DFT results

hybrid DFT (HSE06) gives GaV3O9 (space group P21/m) a volume of 10 Å³ per atom.
DFT (r2SCAN) predicts that Ag8F28MoSc3Zn4 (space group Pm, no. 6) has a volume of 14 Å³ per atom.
DFT (r2SCAN) gives MgSbO2Cl (space group P21/m) a volume of 16 Å³ per atom.
r2SCAN+rVV10 gives AgInGeSe4 (space group I-4) a volume of 26 Å³ per atom.
DFT (r2SCAN) gives NSbZr3 (space group Cmcm, no. 63) a volume of 18 Å³ per atom.
r2SCAN+rVV10 predicts that N2TiZr2 (space group C2/m, no. 12) has a volume of 13 Å³ per atom.
r2SCAN0 predicts that Ge3SiO8 (space group P3221) has a volume of 13 Å³ per atom.
DFT (r2SCAN) predicts that hcp Re (space group P63/mmc) has a volume of 15 Å³ per atom. In experiments on it, the volume is 14.71 Å³/atom (diffraction).
r2SCAN+rVV10 predicts that AlBeTa4 (space group P4/mcc, no. 124) has a volume of 16 Å³ per atom.
DFT (r2SCAN) predicts that Fe6BP (space group C2) has a volume of 11 Å³ per atom.
r2SCAN+rVV10 predicts that platinum diselenide (PtSe2) (space group R-3m, no. 166) has a volume of 23 Å³ per atom. Experimentally, PtSe2 (P-3m1) has a volume of 20.18 Å³/atom (diffraction).
hybrid DFT (HSE06) predicts that orthorhombic neodymium chromite has a volume of 11 Å³ per atom. As measured, it has a volume of 11.33 Å³/atom (diffraction).